## eta-Cu3Ti3O, gallium on the copper site (6-fold site), 1 in every 12 substituted
SG4 results
density of states within about 0.4 eV of the Fermi level: 0.905 states/eV per atom

## beta-FeB4O7, manganese on the iron site, 1 in every 4 substituted
r2SCAN meta-GGA results
substitution energy: -1.67 eV

## Ta2C (tantalum hemicarbide) in Pnma
vdW-DF3-opt1 results
volume: 13.7 Å³/atom
measured: Ta2C (P-3m1): volume = 13.77 Å³/atom (293 K, diffraction)

## TiHfU2Cs2Te10 in P2/m
DFT-LDA results
remark: doubtful: it includes the strain energy of another functional's geometry
energy of mixing from CsUTiTe5 and CsUHfTe5 in the Pmma structure: 0.642 meV/atom

## Co4NbTa in P-6m2, neutral niobium-site vacancy, 36-site supercell
r2SCAN meta-GGA results
density of states within about 0.4 eV of the Fermi level: 1.123 states/eV per atom
spin polarisation near the Fermi level: -20.51 %
net spin moment of the cell: 41.05 μB
largest spin moment on one atom: 1.770 μB

## Mg2GeO4 (magnesium orthogermanate) in Cmc2_1
rigid-ion Morse (force field) results
volume: 9.6 Å³/atom
measured: Mg2GeO4 (Fd-3m): volume = 10.01 Å³/atom (diffraction)

## SrAc2S2H4 in I4/mmm, (100) surface, 4.2 Å film
HSEsol results
electron affinity: 1.69 eV

## SnIr in P-3m1, tantalum on the tin site, 1 in every 18 substituted
DFT-LDA results
density of states within about 0.4 eV of the Fermi level: 0.425 states/eV per atom

## CuPtBa2 in R3m, rubidium on the barium site (site 1 of 2), 1 in every 14 substituted
r2SCAN+SOC results
remark: doubtful: it includes the strain energy of another functional's geometry
substitution energy: 1.00 eV

## CuPd2Mg6 in P-3m1
r2SCAN meta-GGA results
lattice constant a: 4.586 Å
lattice constant c: 8.594 Å
density: 4.478 g/cm³
mean distance to the nearest neighbour: 2.677 Å
shortest distance between two atoms: 2.558 Å

## TaNbN in P21/m, (010) surface, 9.3 Å film
HSE06 hybrid DFT results
calculated band gap: 0.00 eV

## SrCu3 in R-3m, (11-20) surface, 6.2 Å film
HSE06 hybrid DFT results
calculated band gap: 0.00 eV

## TiRu5Si4 in P4/mmm
r2SCAN+SOC results
remark: doubtful: it includes the strain energy of another functional's geometry
formation energy: -0.70 eV/atom

## AlSCl, neutral sulfur-site vacancy in a sheet, 36-site supercell
r2SCAN meta-GGA results
remark: doubtful
electron affinity: 5.07 eV

## HgCd5Te6 in P31m
PET-OMAD-S (machine-learned potential) results
formation energy: -0.34 eV/atom

## Mg2Si2P3As in C2, antimony on the phosphorus site (site 2 of 2), 1 in every 12 substituted
DD-RSH-CAM results
calculated widest gap near the Fermi level: 1.946 eV
calculated gap between filled and empty levels: 1.946 eV

## Pd2NpGe2 in I4/mmm, (100) surface, 8.2 Å thick layer
PBEsol+SOC results
magnetic moment: 0.78 μB/atom

## Zr2Si (dizirconium silicide) in I4/mcm, bismuth on the silicon site, 1 in every 8 substituted
TM results
remark: doubtful: it includes the strain energy of another functional's geometry
substitution energy: 1.84 eV

## Bi2O2Te (bismuth oxytelluride) in I4/mmm, antimony on the bismuth site, 10% Sb substitution
HSE06 hybrid DFT results
calculated widest gap near the Fermi level: 0.409 eV
calculated gap between filled and empty levels: 0.409 eV

## SnGe11 in R3, neutral germanium antisite on the tin site, 48-site supercell
BEEF-vdW results
density of states within about 0.4 eV of the Fermi level: 0.056 states/eV per atom

## Mo8NbTa2 in C2/m
GGA-PBEsol results
elastic Debye temperature: 409.9 K

## Rh2IrW in Amm2, niobium on the tungsten site (site 2 of 2), 1 in every 8 substituted
HSE06 hybrid DFT results
substitution energy: -1.49 eV

## Pd5V in Cmmm
PBEsol+DMFT results
largest lasting moment of a d shell in the paramagnet: 1.127 μB
largest instantaneous moment of a d shell: 2.176 μB
mass enhancement of the quasiparticles: 1.698

## AlIn3N4 in Pmm2, neutral nitrogen-site vacancy (next to 4 In), 32-atom supercell, elemental reference states
HSE06 hybrid DFT results
remark: doubtful: it includes the strain energy of another functional's geometry
formation energy: 1.88 eV